First-principles data

D03 Fe3Ga (Fm-3m) / HSE06+D3 / net magnetic moment μ: 2.2 μB per atom
alpha-quartz germanium dioxide / r2SCAN+rVV10 / calculated E_gap: 4.2 eV; vs expt.: band gap 6.6 eV (hexagonal, quartz type)
rhombohedral thallium(I) oxide (R-3m) / DFT-PBE / cell volume per atom: 25 A^3/atom; vs expt.: volume 22.51 Å³/atom (diffraction)
perovskite potassium cobalt fluoride (Pm-3m) / vdW-DF-cx / cell volume per atom: 13 A^3/atom; vs expt.: volume 13.49 Å³/atom (diffraction)
tetragonal Tl6SI4 (P4/mnc) / HSEsol / formation energy per atom: -0.6 eV per atom; vs expt.: formation enthalpy -595 kJ/mol (at 298 K, by electromotive force measurements)
tetragonal potassium borohydride (P42/nmc) / BLYP / formation energy per atom: -0.5 eV per atom; vs expt.: KBH4 (Fm-3m): formation enthalpy -227.4 kJ/mol, or -0.3928 eV/atom (298 K)
monoclinic Ag2In2GeSe6 (Cc) / DFT-r2SCAN / cell volume per atom: 27 A^3/atom; vs expt.: volume 25.76 Å³/atom (diffraction)
WCl4 (C2/m) / HSE06, corrected for spin-orbit coupling / calculated E_gap: 1.4 eV
Nd2Zr2O7 (Fd-3m) / DFT-PBEsol (remark: without LO-TO splitting) / highest phonon wavenumber at q = 0 (without LO–TO splitting): 742 cm⁻¹
diamond cubic silicon / HSE06+D3 / calculated E_gap: 1.1 eV; vs expt.: band gap 1.11 eV (diamond structure)
fluorite thorium dioxide, geometry: r2SCAN / G0W0 from PBE / calculated E_gap: 6.6 eV; vs expt.: band gap 5.75 eV
CsCl-type cesium auride / DFT-r2SCAN / formation energy per atom: -0.4 eV per atom
iridarsenite (iridium diarsenide) (P21/c) / DFT-r2SCAN / a-axis lattice constant: 6.090 Å / b lattice parameter: 6.097 Å / c lattice constant: 6.189 Å / beta: 112.89 degrees; vs expt.: a = 6.055, b = 6.072, c = 6.159 Å (powder, on the paper's own axes)
delta-CsPbI3 (Pnma) / vdW-DF-cx / formation energy per atom: -1.0 eV per atom; vs expt.: formation enthalpy -538.9 kJ/mol (solution calorimetry in DMSO)
hexagonal Ti5Ge3 (P63/mcm) / AM05 / spin moment per Ti atom: 0.00 μB
orthorhombic gadolinium orthoferrite / DFT-r2SCAN / orientation-averaged shear modulus G: 84.7 GPa / tensile modulus (isotropic): 221 GPa / isotropic Poisson ratio ν: 0.306 / stiffness matrix element C11: 289 GPa / stiffness matrix element C12: 145 GPa / stiffness matrix element C13: 145 GPa
B1 manganese(II) oxide / AM05 (remark: the mean of the levels into which its lower symmetry splits it) / TO phonon frequency at Γ: 67.3 cm⁻¹; vs expt.: zone-centre TO phonon 262 cm⁻¹ (main resonance of two-oscillator fit, IR reflectivity oscillator fit)
LaVI5O16 (P21/c) / PBE0 / calculated E_g^dir: 4.55 eV
tetragonal Cd12Ge17B8O58 (P-4), geometry: r2SCAN / G0W0 and the Bethe-Salpeter equation, for the lowest exciton, which may be dark or indirect (remark: estimated for the indirect exciton, with the direct one at 4.38 eV) / calculated optical gap: 4.20 eV; vs expt.: Cd12Ge17B8O58 (phase not stated): band gap 4.27 eV (powder)
monoclinic BaAl4Se7 (Pc) / revTPSS / formation energy per atom: -1.1 eV per atom
chalcopyrite manganese germanium diarsenide / PBE0 / calculated E_g^dir: 2.45 eV
CsCl-type YCu / DFT-r2SCAN / a-axis lattice constant: 3.463 Å; vs expt.: a = 3.476 Å (CsCl type, 298 K)
dolerophanite (copper oxysulfate) / DFT-PBE / calculated E_gap: 0.3 eV
tetragonal Pb4Ga4GeS12 (P-421c) / r2SCANh / cell volume per atom: 24 A^3/atom; vs expt.: volume 23.43 Å³/atom (293 K, diffraction)
monoclinic CsBa2SnS4Cl (P21/c) / optB86b-vdW / formation energy per atom: -1.7 eV per atom
WOF4 (P-1) / rVV10 / formation energy per atom: -2.7 eV per atom; vs expt.: WOF4 (C2/m): formation enthalpy -333.3 kcal/mol (298 K)
ZnWO4 (P2/c), on the r2SCAN structure / LC-ωPBE / calculated E_gap: 9.8 eV
orthorhombic Ba3P3O10Cl (Pca21) / BEEF-vdW / formation energy per atom: -2.8 eV per atom
pyrite-type osmium disulfide (Pa-3) / HSEsol / formation energy per atom: -0.6 eV per atom; vs expt.: formation enthalpy -35 kcal/mol (298 K)
CdP4 (P21/c) / BEEF-vdW / cell volume per atom: 21 A^3/atom; vs expt.: volume 20.67 Å³/atom (diffraction)
chalcopyrite copper gallium telluride (I-42d), geometry: r2SCAN-rVV10 / CAM-B3LYP / calculated E_gap: 3.7 eV; vs expt.: band gap 1.23 eV (chalcopyrite)
C15 CaAl2 / DFT-PBE / a-axis lattice constant: 8.014 Å; vs expt.: a = 8.04 Å (C15 (Cu2Mg type), diffraction)